Calculated properties

| Formula | Symmetry | Case | Method | Remark | Result | measured |
|---|---|---|---|---|---|---|
| Ga2B2N3As | P3m1, trigonal | at 4 gigapascals | rev-vdW-DF2 | - | reflectance at 589 nm 59.97 %; refractive index at 589 nm 1.192; extinction coefficient at 589 nm 2.665; refractive index at 193 nm 1.368; extinction coefficient at 193 nm 1.664 | - |
| Ta5Co4Mo | P4/mmm, tetragonal | - | r2SCAN+rVV10 | - | density of states within about 0.2 eV of the Fermi level 1.030 states/eV per atom | - |
| K2Pd2CoS4 | Fmmm, orthorhombic | spin-paired calculation | PBEsol | - | density of states within about 0.4 eV of the Fermi level 0.582 states/eV per atom; energy relative to the ferromagnetic start 232.2 meV per Co atom | - |
| Ag3PS4 | Pmn21 | -1.2% uniaxial strain along [010] | GLLB-SC | - | mean electron mass 0.24 m_e | - |
| low quartz (silica) | - | - | HSE06 | doubtful | hole mass (harmonic mean over directions) 3.485 m_e | - |
| C2H8ClNOGe | P-1 | at 1.5 GPa | HSE06+D3 | - | volume 10.0 Å³/atom | - |
| Rb4HfS4 | I-42m | at 4 GPa | LDA | - | volume 30.9 Å³/atom | - |
| TiMnRh2 | Pmmm, orthorhombic | - | PBEsol | - | energy of formation -0.53 eV/atom | - |
| C18H10Cl2 | P-1, triclinic | at 6 gigapascals | r2SCAN+D3(BJ) | doubtful: two programs disagree under rVV10 | hole mass (harmonic mean over directions) 1.762 m_e | - |
| Ti2Sn | P63/mmc, hexagonal | ε_[11-20] = +1.5%, uniaxial | HISS | - | volume 17.9 Å³/atom | unstrained Ti2Sn (P63/mmc): volume 17.81 Å³/atom (diffraction) |
| InC12 | - | ultrathin sheet, lattice parameters set to LiC12 values | PBEsol | - | work function 3.62 eV | - |
| ordered ScNi2Si0.5Ge0.5C | Amm2, orthorhombic | - | PET-OMat-S (machine-learned potential) | - | volume 12.6 Å³/atom | - |
| Pd2Sn3 | P-3m1, trigonal | - | PBEsol+DMFT | - | largest lasting moment of a d shell in the paramagnet 0.014 μB; largest instantaneous moment of a d shell 0.691 μB; mass enhancement of the quasiparticles 1.009 | - |
| PdAg3Au3In5 | P3m1, trigonal | - | r²SCAN | - | volume 21.7 Å³/atom | - |
| CoPd2PtNi4 | P4/mmm, tetragonal | - | SevenNet-l3i5 (machine-learned potential) | - | lowest optical phonon at the zone centre (negative if imaginary) 78.55 cm⁻¹ | - |
| C20H18 | C2, monoclinic | - | PBE0 | - | calculated smallest direct gap 4.846 eV | - |